Computed values

Task: estimate the r2SCAN result for the (210) Cr3Si-type PtTi3 surface.
Answer: E_surf 2.2 J m⁻²

Task: estimate the r2SCAN result for skutterudite LaP12Ru4.
Answer: enthalpy of formation -0.8 eV atom⁻¹

Task: estimate the r2SCAN result for CuCdAlTe3 (space group Cm).
Answer: volume per atom 30 Å³/atom

Q: What does PBEsol with spin-orbit coupling give for LaBiOS2 (space group P4/nmm)?
A: The band gap Eg calculated using PBEsol with SOC is 0.31 eV.

Task: estimate the r2SCAN result for the (110) tetragonal GdMgSn surface (space group I4/mmm).
Answer: workfunction 3.8 eV

Task: estimate the an optimally tuned hybrid with spin-orbit coupling result for InPS4 (space group I-4).
Answer: calculated bandgap 4.2 eV
Experimentally, it has a band gap of 3.44 eV.

Task: estimate the r2SCAN result for WOsBe (space group Pnma).
Answer: net magnetization 0.0 μ_B/atom

Task: estimate the HSE06 result for monoclinic CaCoLaNbO6 (space group P21).
Answer: calculated bandgap 3.9 eV

Task: estimate the r2SCAN result for tetragonal Fe8Pt (space group I4/mmm).
Answer: ρ 9.67 g cm⁻³, energy above the convex hull of competing phases 11 meV atom⁻¹, cohesive energy 4.89 eV atom⁻¹ and electronic DOS g(EF) 0.45 per eV per atom

Task: estimate the r²SCAN+rVV10 result for orthorhombic AsTeZr (space group Immm).
Answer: compression modulus 71 GPa

Q: What does r2SCAN give for orthorhombic MnPaSi (space group Pnma)?
A: The max. atomic moment is 2.99 μB, the volume magnetization μ0M is 0.00 T, the Fermi-level spin polarization magnitude is 0.00 % and the magnetic energy difference ΔE = E_other − EFM (lowest-energy other order) is -4 meV per magnetic atom.

Q: What does HSE06 give for monoclinic Au2Y5 (space group C2/c)?
A: The calculated bandgap is 0.0 eV.

Q: What does r2SCAN give for orthorhombic La3SiSn (space group Cmmm)?
A: The volume per atom is 31 Å³/atom.

Q: What does diffusion Monte Carlo on cohesion (with LDA's fixed nodes) give for orthorhombic MgO2Sr (space group Pnma)?
A: The E_coh (DMC) is 5.056 eV atom⁻¹.

Task: estimate the r2SCAN result for hexagonal rubidium cobalt fluoride (space group P63/mmc) (remark: the magnetic order is undecided).
Answer: max. atomic moment 2.61 μB and volume magnetization μ0M 0.00 T
In the lab, RbCoF3 (phase not stated) shows an ordered moment of 3 μB (for Co, 4.2 K).

Task: estimate the r²SCAN+U result for NiGeO2 (space group P21/c).
Answer: max. atomic moment 1.66 μB, volume magnetization μ0M 0.00 T and magnetic energy difference ΔE = E_other − EFM (lowest-energy other order) -1 meV per magnetic atom

Task: estimate the r2SCAN result for the (0001) trigonal AlCeSi2 surface (space group P-3m1).
Answer: E_surf 0.9 J m⁻²

Q: What does r2SCAN give for TiGaAl (space group I41/amd)?
A: The volume per atom is 16 Å³/atom.

Q: What does r2SCAN give for orthorhombic Al7LuMn5 (space group Imm2)?
A: The compression modulus is 88 GPa.

Q: What does r²SCAN+rVV10 give for cubic potassium hexafluoroaluminate?
A: The compression modulus is 50 GPa.

Task: estimate the r2SCAN result for rhombohedral Co15La2Li2 (space group R-3m).
Answer: ρ 7.66 g cm⁻³, energy above the convex hull of competing phases 43 meV atom⁻¹, cohesive energy 4.28 eV atom⁻¹ and electronic DOS g(EF) 0.77 per eV per atom

Q: What does PBEsol give for ThCr2Si2-type Co2Si2Sr?
A: The ρ is 5.46 g cm⁻³, the energy above the convex hull of competing phases is 18 meV atom⁻¹ and the electronic DOS g(EF) is 0.38 per eV per atom.

Task: estimate the r²SCAN+rVV10 result for the (0001) trigonal SiSnTe3 surface (space group P-31m).
Answer: E_surf 0.2 J m⁻²

Q: What does HSE06 give for cubic thulium(III) oxide (remark: 4f levels left out)?
A: The calculated direct gap Eg^dir is 5.65 eV.
Measurements on it find a band gap of 5.4 eV.